Computed values

At the LDA level, Ba2CdIn (Fm-3m) shows a V/N of 34.2 Å³/atom.
At the r²SCAN+rVV10 level, CaBe2As2 (P-3m1) shows a net magnetization of 0.00 μB per atom.
At the r2SCAN level, Nd2Ti2O5Se2 (Cmmm) (remark: 4f moments left out) shows a net magnetization of 0.00 μB per atom.
According to r2SCAN, WMo2Te2O15 (Cc) (no spin) has a formation energy of -1.61 eV/atom.
According to linear response in PBEsol, CaRu2P2 (I4/mmm) has a λ of 0.25.
According to B3LYP, BeWN2 (R3m) has a calculated VBM–CBM gap of 2.35 eV.
At the r²SCAN, for the best-conducting or the mean polarisation level, MgPd2Tl (Fm-3m) shows a lowest plasmon energy for the most conductive or the average polarisation of 10.62 eV.
According to an independent-particle absorption spectrum (r²SCAN, shifted to HSE06's gap), LiYSe2 (Cm) (gap: HSE06, wavelength: 589, thickness: 500) has a calculated energy of the absorption threshold above the fundamental gap of 1.68 eV, an index of refraction n for 589 nm light of 2.65 and an optical anisotropy Δn (589 nm) of 0.092.
According to HSE06, Li2NbSbO6 (P-1) has a calculated VBM–CBM gap of 4.97 eV.
At the r²SCAN+rVV10 level, CaSn2F6 (P1) shows a V/N of 15.1 Å³/atom. In the lab, CaSn2F6 (P-1) shows a volume of 16.73 Å³/atom (diffraction).
At the r2SCAN level, FeGeSe2 (Pmn2_1) shows a CBM effective mass of 3.20 m_0.
According to HSE06+D3, C5H4O3N4 (P1) has a calculated VBM–CBM gap of 4.08 eV.